Formula, Space group, System, Theory, Remark, Result, measured
MgHfRh4Zn2, P4/mmm, -, r2SCAN, -, energy of formation -0.73 eV/atom, -
PdCuIn2, P-6m2, -, PET-OMat-S (machine-learned potential), -, volume 18.5 Å³/atom, -
NaLiBeGeSe4, I-4, -1% uniaxial strain parallel to [001], r2SCAN, -, volume 23.0 Å³/atom, -
indium monoantimonide, Pmna, +3% uniaxial strain parallel to [001], PBEsol, doubtful, energy relative to the unstrained cell 6.675 meV/atom, -
ordered Sc2MnFeSi1.5Ge0.5, Pm, "+3% (010) biaxial strain, out-of-plane dimension fixed", HSE06, -, calculated band gap 0.00 eV, -
TaSiC2, Pmm2, -, r2SCAN, -, density of states within about 0.2 eV of the Fermi level 0.304 states/eV per atom; mean Fermi velocity 4.545 10⁵ m/s, -
ordered NbReS3.5Te0.5, Pm, +1% uniaxial strain parallel to [010], r2SCAN+D3(BJ), -, "hole mass (harmonic mean over directions) 0.985 m_e; energy relative to the unstrained cell 1.160 meV/atom; uniaxial stress, positive in tension 1.908 GPa", -
YGaSnSi, P4/mmm, -, HISS, -, calculated band gap 0.00 eV, -
manganese diiodide, C2/m, cell parameters taken from MnAt2, optB86b-vdW, -, net moment 0.00 μB/atom, -
Ag2MgSiO4, I-4, P = 4 GPa, DD-RSH-CAM, -, calculated band gap 3.78 eV, -
NiGe2F6, C2/m, -, revPBE0, -, net moment 0.22 μB/atom, -
CoNiP, P4/nmm, -, PBEsol, -, volume 10.5 Å³/atom, -
CoPdB2, Pmc21, on the lattice of CoNiB2, AM05, -, density of states within about 0.2 eV of the Fermi level 0.513 states/eV per atom, -
Ru3Pd3Al5In, Cmm2, -, LAK, -, calculated band gap 0.00 eV, -
Mo2RhCo, P4/mmm, -, r2SCAN, -, energy of formation 0.01 eV/atom, -
Ge3ZnS3Se, R3m, -, BEEF-vdW, doubtful: it includes the strain energy of another functional's geometry, energy of formation -0.27 eV/atom, -
CrSn4C5, P3m1, -, PET-OMat-S (machine-learned potential), -, elastic constant C44 59.98 GPa; Poisson's ratio (Hill average) 0.245; longitudinal speed of sound in a polycrystal 6.060 km/s; transverse speed of sound in a polycrystal 3.522 km/s; elastic Debye temperature 468.0 K, -
ordered Hf0.5Zr0.5Ta2MoC3, Pm, -0.75% isotropic strain within the (010) plane, HSE06, -, calculated band gap 0.00 eV, -
C6H6N4O2, P-1, -, HSE06+D3, -, volume 9.2 Å³/atom, "volume = 9.31 Å³/atom (153 K, diffraction)"
MoCo4Ga3, I4/mmm, -, PBEsol+DMFT, -, largest lasting moment of a d shell in the paramagnet 0.439 μB; largest instantaneous moment of a d shell 1.720 μB; mass enhancement of the quasiparticles 1.772, -
Li4NCl, R-3m, +1.5% isotropic strain within the (10-10) plane, optB88-vdW, -, "energy relative to the unstrained cell 1.591 meV/atom; mean in-plane stress, positive in tension 1.319 GPa", -
ordered In0.5Al0.5As, P3m1, -, SCAN, -, calculated band gap 0.92 eV, -
PbMg5Se4Te2, P3m1, -, LDA, -, calculated band gap 1.24 eV, -
Al5As4Sb, I-4, -, HSE06, -, bulk modulus 72 GPa, -